compound; space group; system; method; remark; atomic volume [Å^3/atom]; experimental value
rhombohedral GaFeO3; R-3, #148; -4.5% [1-100] uniaxial strain; PBEsol; -; 10; -
orthorhombic Ti2ZrMoSi4; Pmm2, #25; -; PBE; -; 16; -
AgCuAl3; P2/m; +1% uniaxial strain along [100]; PBEsol; -; 16; -
hexagonal MnB2; P6/mmm, #191; -; PBE; not the ground state; 8; volume = 7.92 Å³/atom (diffraction)
hexagonal Nb3Ti2Si3; P6_3/mcm, #193; -; r2SCAN; -; 16; -
MgZn3O4; Cm; -1.5% biaxial strain in the (100) plane; rigid-ion Morse (force field); -; 12; -
EuPtGe3; I4mm; -; PBEsol; -; 20; volume = 20.05 Å³/atom (293 K, diffraction)
orthorhombic HfSi3CGe3; Pmm2, #25; ε_biax = -2% in the (100) plane; PBEsol; -; 19; -
monoclinic PdCrO2; C2/m, #12; +1.5% [010] uniaxial strain; PBE; -; 11; -
rhombohedral ordered PbS0.5Se0.5; R-3m, #166; ε_biax = +3% in the (11-20) plane; PET-OMAD-S (machine-learned potential); -; 28; -
cubic Eu4PdGa12; Im-3m, #229; -; PBE+U; -; 21; -
cubic GdMn2; F-43m, #216; -; PBEsol; not the ground state; 15; -
tetragonal HfZrGeSiO8; I-4, #82; -; RPBE; -; 11; -
trigonal ordered In0.5Al0.5N; P3m1, #156; P = 15 GPa; PBEsol; -; 12; -
tetragonal NaAuRe2O8; I-4, #82; -; PBEsol; -; 14; -
hexagonal ReSeO6; P6/mmm, #191; P = 4.5 GPa; SevenNet-l3i5 (machine-learned potential); -; 14; -
cubic Ba2ZrTiO6; Fm-3m, #225; +1% [001] uniaxial strain; rigid-ion Morse (force field); -; 14; -
trigonal InAlPSb; P3m1, #156; ε_biax = +1% in the (10-10) plane; PBE; -; 28; -
tetragonal La2Mn2O3Se2; I4/mmm, #139; NSP calculation; PBE; -; 16; -
alpha-WP2; -; -; PET-OMAD-S (machine-learned potential); -; 14; volume = 14.60 Å³/atom (diffraction)
hexagonal ScCo3B2; P6/mmm, #191; -; PET-MAD-S 1.6 (machine-learned potential); -; 10; volume = 10.27 Å³/atom (diffraction)
orthorhombic NbMoN2; Pmm2, #25; -; PBE; -; 11; -
tetragonal Sr2TiNbO6; P4/mmm, #123; +0.5% [100] uniaxial strain; PBE; -; 13; -
cubic ordered Sc0.25In0.75N; Pm-3m, #221; -; PBE; -; 13; -
monoclinic SnGeSi10; Cm, #8; -; GFN1-xTB (tight binding); -; 23; -
tetragonal CaZrO3; P4mm, #99; -; MACE-MPA-0 (machine-learned potential); doubtful: it relaxed to a cell whose proportions differ from the given one's by over 8%; 15; CaZrO3 (Pm-3m): volume = 12.99 Å³/atom (diffraction)
orthorhombic FeCoB2; Pmn2_1, #31; -1.5% [010] uniaxial strain; CHGNet 0.3.0 (machine-learned potential); -; 8; -
Ba2BiSbO6; Fm-3m; -; PBE; -; 16; volume = 15.79 Å³/atom (diffraction)
rhombohedral CrFePt2Cd2; R3m, #160; -; PBE; not the ground state; 20; -
trigonal In6N5P; P3m1, #156; ε_biax = -0.8% in the (0001) plane; r2SCAN; -; 17; -
rhombohedral Al2InGaO6; R3, #146; -; BLYP+D3; -; 10; -
IrGe; Pnma; +0.5% biaxial strain in the (001) plane; PET-OMat-S (machine-learned potential); -; 16; unstrained IrGe (Pnma): volume = 15.37 Å³/atom (diffraction)